According to SevenNet-l3i5+D3(BJ) (machine-learned potential), Mg<sub>3</sub>PbO<sub>4</sub> [I4mm, tetragonal] has a V/N of 16.1 A^3/atom.

According to rev-vdW-DF2, a freestanding sheet of WMoS<sub>2</sub>Se<sub>2</sub> [Pm, monoclinic] (1 layer thick) has a formation enthalpy of -0.73 eV per atom.

At the DFT-PBEsol level, Pt<sub>2</sub>GeSi(100) surface [Pmn2<sub>1</sub>, orthorhombic] (thickness t = 3.6 Å) shows an average nearest-neighbor distance of 2.433 angstrom, a slab thickness d between the centres of the outermost atoms of 2.977 angstrom and a minimum interatomic distance of 2.395 angstrom.

According to DFT-PBEsol, Mg<sub>3</sub>ZnO<sub>4</sub>(110) surface [P4/mmm, tetragonal] (thickness t = 10.6 Å) has a calculated min. direct gap of 2.903 eV.

According to DFT (LDA), CrNb<sub>2</sub>CN<sub>2</sub> [Imm2, orthorhombic] (remark: doubtful: it includes the strain energy of another functional's geometry) has a formation enthalpy of -1.04 eV per atom.

As measured, bulk Ga0.5In0.5Sb (alloy, F-43m) has a band gap of 0.34 eV. According to DFT-PBEsol, the (100) surface of InGaSb2 [Pmn21] (8.9 Å film) has a calculated min. direct gap of 1.158 eV.

According to DFT-PBEsol, the Si<sub>B</sub> defect (site 2 of 2) in GaAl<sub>2</sub>B<sub>2</sub>N<sub>5</sub> [R3m, rhombohedral] (25% Si doping) (remark: doubtful) has a total spin magnetic moment of the cell of 0.250 μB and a maximum local spin moment of 0.049 μB.

According to r²SCAN+D3(BJ), the Bi<sub>Nb</sub> defect in 1T-NbSe<sub>2</sub> [P-3m1, trigonal] (11.1% Bi doping) has a lattice parameter along the a axis of 3.588 angstrom, a lattice constant c of 6.120 angstrom, an average distance from the dopant site to its 6 nearest neighbors of 2.780 angstrom and a relative change in volume per atom of 4.229 %.

According to DFT-PBE, Mo<sub>2</sub>Fe [Fmmm, orthorhombic] has a formation enthalpy of 0.07 eV per atom.

According to DFT-PBE, RuPdGe<sub>2</sub> [Pmn2<sub>1</sub>, orthorhombic] has a V/N of 15.6 A^3/atom.

According to PET-OMAD-S (machine-learned potential), ScGaAl<sub>2</sub>N<sub>4</sub>(110) surface [P4mm, tetragonal] (thickness t = 6.4 Å) has a surface energy γ of 1.11 J m⁻².

At the rev-vdW-DF2 level, H<sub>2</sub>MnO<sub>2</sub> [C2/m, monoclinic] shows a lattice parameter along the a axis of 5.723 angstrom, a unit-cell edge length b of 3.316 angstrom and a lattice constant c of 4.625 angstrom.

At the optB86b-vdW level, a freestanding sheet of 3R-MoSSe [R3m, rhombohedral] (layer count 4) (remark: doubtful) shows a VBM depth below vacuum of 3.81 eV.

According to DFT-PBEsol, Pd<sub>2</sub>TeSe<sub>3</sub> [P2<sub>1</sub>, monoclinic] has a V/N of 20.4 A^3/atom.

At the PBE+D3(BJ) level, the neutral Se<sub>Te</sub> defect (site 4 of 4) in Bi<sub>3</sub>Te<sub>2</sub>Se [P3m1, trigonal] (supercell of 36 atoms) shows a calculated gap between the highest occupied and lowest unoccupied levels of 0.075 eV.

At the DFT-PBE level, the neutral Sc<sub>i</sub> defect in Sc<sub>2</sub>InGaO<sub>6</sub> [R3, rhombohedral] (40-atom supercell, referenced to the pure elements) (remark: doubtful) shows a ΔE<sub>f</sub> of 1.54 eV.

According to DFT-PBEsol, the neutral Vac<sub>Si</sub> defect (next to 4 Mo, 5 Si and 1 W) in WMo<sub>2</sub>Si<sub>6</sub> [C222, orthorhombic] (36-atom supercell, referenced to the pure elements) has a ΔE<sub>f</sub> of 1.59 eV.

At the DFT-PBEsol level, a neutral Te-on-S antisite (next to 4 Cd) in Cd3Zn3S2Te4 [P3m1] (36-atom cell, from the pure elements) shows a ΔE<sub>f</sub> of 0.49 eV.

According to DFT-PBEsol, HfZr<sub>2</sub>N<sub>3</sub> [P-3m1, trigonal] has a bulk modulus K of 273 GPa.

Experiment gives SiO2 (P42/mnm) an optical gap of 8.75 eV (single crystal, 290 K, optical absorption threshold). According to PBE0@PBE, stishovite (SiO2) [P42/mnm] has a calculated largest spacing between adjacent energy levels near the Fermi level of 8.588 eV and a calculated gap between the highest occupied and lowest unoccupied levels of 8.588 eV.

According to DFT-PBEsol, the S<sub>C</sub> defect in Ta<sub>4</sub>CN [P-3m1, trigonal] (sublattice concentration 1/4) has a lattice parameter along the a axis of 3.135 angstrom, a lattice constant c of 9.713 angstrom, an average distance from the dopant site to its 6 nearest neighbors of 2.306 angstrom and a relative change in volume per atom of 2.727 %.

At the revTPSS level, the neutral S<sub>Ta</sub> defect in TaMoS<sub>3</sub>Se [P3m1, trigonal] (supercell of 24 atoms) shows a D(E) averaged from about 0.4 eV below to about 0.4 eV above E<sub>F</sub> of 0.152 states/eV per atom.

According to rev-vdW-DF2, the P<sub>C</sub> defect (next to 3 Si) in Sn<sub>4</sub>Si<sub>4</sub>C<sub>5</sub>Ge<sub>3</sub> [Pm, monoclinic] (20% P doping) has a D(E) averaged from about 0.4 eV below to about 0.4 eV above E<sub>F</sub> of 0.229 states/eV per atom.

Experimentally, MoSe2 (P63/mmc) has a formation enthalpy of -234.4 kJ/mol, or -0.8098 eV/atom (298 K, fluorine combustion calorimetry). At the DFT (LDA) level, 3R-MoSe<sub>2</sub> [R3m, rhombohedral] shows a formation enthalpy of -0.73 eV per atom.